Benchmark for Rb2PdC2 (P-3m1)

Lattice constant c: calculated: HSE06 5.282 Å; PBEsol 5.234 Å; PBE 5.291 Å; LDA 5.193 Å; r2SCAN 5.264 Å | measured: 5.289 Å (298 K, neutron powder diffraction); 5.299 Å (4 K, neutron powder diffraction); 5.289 Å (diffraction)
Direct gap: calculated: LDA 1.51 eV; HSE06 2.42 eV; PBE 1.54 eV; SCAN 1.65 eV; rMGGAC 1.76 eV; rSCAN 1.69 eV; PBEsol+SOC 1.43 eV; GW (G0W0@HSE06) 2.80 eV; HSE06@PBE 2.52 eV; GW (G0W0@LDA) 2.15 eV; r2SCAN 1.69 eV; AM05 1.53 eV; GW (G0W0@PBE) 2.12 eV; PBEsol 1.50 eV | measured: 2.77 eV (smallest direct gap, powder, diffuse reflectance)
Volume: calculated: PET-OMAD-S (machine-learned potential) 25.77 Å³/atom; PBEsol 25.77 Å³/atom; HSE06 26.89 Å³/atom; r2SCAN 26.46 Å³/atom; LDA 24.39 Å³/atom; r²SCAN+rVV10 25.84 Å³/atom; PBE 27.31 Å³/atom; AM05 26.5 Å³/atom; rSCAN 26.45 Å³/atom; PET-OMAD-S+D3(BJ) (machine-learned potential) 24.52 Å³/atom; PET-MAD-S 1.6+D3(BJ) (machine-learned potential) 25.59 Å³/atom; MACE-MPA-0 (machine-learned potential) 25.68 Å³/atom; PET-OMat-S (machine-learned potential) 27.35 Å³/atom; PET-OMat-S+D3(BJ) (machine-learned potential) 26.25 Å³/atom | measured: 26.30 Å³/atom (diffraction)